First-principles data

ZnCd2S2Se in I4mm | PBEsol+D3(BJ) | mean density of states in a window of roughly ±0.2 eV centred on EF 0.171 states/eV per atom
BaMg2Au2 in I4/mmm, #139, under uniaxial strain of -0.75% in the [001] direction | DFT-PBEsol | mean atomic volume 24.4 Å^3/atom
Pb7S3SeTe3 in R3m | DFT (r2SCAN) | harmonic mean of the directional hole effective masses 0.224 mₑ
TaRhNiZn in I-4m2, #119, at the lattice parameters of TaRhPtZn | DFT-PBEsol | calculated energy band gap 0.00 eV
GaAl2P3 in P3m1, #156 | DFT (r2SCAN) (remark: without LO-TO splitting) | top zone-centre optical mode 452 cm^-1
InGa3AsPSb2 in I2_12_12_1, #24 | hybrid DFT (HSE06) | calculated energy band gap 0.66 eV
Fe3Pd2Pt4Ni3 in P2/m | PET-OMat-S (machine-learned potential) | compression modulus 129 GPa
Bi2RuFeO6 in P4/mmm | LDA+SOC | mean density of states in a window of roughly ±0.2 eV centred on EF 0.634 states/eV per atom | largest local spin magnetic moment μ_spin 3.219 Bohr magnetons | largest single-atom μ_orb (magnitude) 0.075 Bohr magnetons
BaGaCuS3 in Cmcm, #63 | PET-MAD-S 1.6 (machine-learned potential) | isotropic shear modulus μ (Hill approximation) 27.97 GPa | aggregate Young's modulus Y (VRH) 72.88 GPa | Poisson's ratio (Voigt–Reuss–Hill average) 0.303 | polycrystalline longitudinal elastic wave velocity vl 4.476 km/s | transverse wave speed cT in a polycrystalline solid 2.379 km/s | Debye temperature from elastic wave velocities 289.0 K
KErO2 in R-3m, #166, uniaxially strained by +1.6% along [0001], zero transverse strain | PET-OMat-S (machine-learned potential) | strain-induced change in total energy 1.760 meV atom⁻¹ | σ (uniaxial, tension positive) 2.176 GPa
Mg2ZrTiO6 in R3, #146, ε_biax = +3% in the (11-20) plane, all other strains zero | hybrid DFT (HSE06) | strong-absorption onset (α = 10 μm⁻¹) 5.336 eV | optical reflectance for 589 nm light 11.64 % | index of refraction at 589 nm 2.036 | extinction coefficient k at 589 nm 0.000 | index of refraction at 193 nm 2.190 | extinction coefficient k at 193 nm 0.733
rocksalt uranium monoantimonide | SevenNet-l3i5 (machine-learned potential) | mean atomic volume 29.8 Å^3/atom [experiment: volume 29.66 Å³/atom (diffraction)]